First-principles data

At the PET-OMat-S (machine-learned potential) level, the (100) surface of HfTiSi2 (Pmn21) (slab thickness = 5.5 Å) shows a surface energy of 1.8 J/m2.

According to DFT (PBE), the (100) surface of GaAlP2 (P-4m2) (slab thickness = 9.7 Å) has a surface energy of 0.8 J/m2.

At the DFT (PBEsol) level, a neutral interstitial carbon atom in ScNbSi4 (I4/mmm) (periodic cell with 24 atoms) shows an electronic DOS in a window of about ±0.4 eV centered on the Fermi energy of 0.456 states/eV per atom.

At the rSCAN level, BaSrAlNbO6 (I4/mmm) (remark: doubtful) shows a m_h* (harmonic average over directions) of 1.451 m_0.

According to DFT-LDA, Bi4InGaSb2Te12 (Pm) has an atomic volume of 32 Å3/atom.

At the DFT-LDA level, an indium dopant on a tin site (site 2 of 2) in Sn2Si3Ge5 (Cm) (1 of 6 replaced) (remark: doubtful: it includes the strain energy of another functional's geometry) shows a substitution energy E_sub of 0.3 eV.

At the rVV10 level, a sheet of Pb3CSe (P3m1) (2 layers) shows an electronic DOS in a window of about ±0.2 eV centered on the Fermi energy of 0.418 states/eV per atom.

At the GFN1-xTB (tight binding) level, GaAs shows a G_H of 23.42 GPa, a Young's modulus E in the Hill approximation of 61.71 GPa, an elastic modulus C11 of 80.93 GPa, an elastic modulus C12 of 44.06 GPa, an elastic modulus C44 of 27.48 GPa and a Poisson's ratio (Voigt–Reuss–Hill average) of 0.318. As measured, GaAs (F-43m) has a shear modulus of 46.6 GPa, a Young's modulus of 117 GPa, a C11 of 117.6 GPa (single crystal), a C12 of 53.5 GPa (cubic, single crystal, 298 K), a C44 of 59.4 GPa (zinc blende) and a Poisson's ratio of 0.25.

According to LAK, the (100) surface of α-PbO2-type SnO2 (Pbcn) (slab thickness = 9.5 Å) (remark: doubtful: it includes the strain energy of another functional's geometry) has a surface energy of 2.0 J/m2.

According to PW91, Na4Sb4Se7S (R3m) has an electron band mass of 0.18 m_0.

At the rev-vdW-DF2 level, Pt2AgCu3 (Amm2) shows an electronic DOS in a window of about ±0.2 eV centered on the Fermi energy of 0.360 states/eV per atom.

According to rVV10, a neutral selenium monovacancy in Mo2S3Se (P3m1) (periodic cell with 24 atoms) has a calculated largest spacing between adjacent energy levels near the Fermi level of 0.208 eV and a calculated energy gap between occupied and unoccupied states of 0.208 eV. In experiments on Mo2S3Se (alloy, P63/mmc), the optical gap is 1.79 eV (1 layer, photoluminescence).

According to AM05, an ultrathin sheet of CdTiBr5Cl has a CBM depth below vacuum of 5.5 eV.

At the DFT (PBEsol) level, Sn2Si7Ge (Cm) shows an excess enthalpy over a mechanical mixture of C2/m SnGe4 and C2/m SnSi4 of 6.457 meV/atom.

At the r2SCAN meta-GGA level, the (110) surface of 3C-SiC (F-43m) (15.5 Å film, hydrogen-capped) shows a CBM depth below vacuum of 3.2 eV.

According to DFT (PBEsol), Al4As3Sb (Pmm2) (remark: doubtful) has a static ε_r of 12.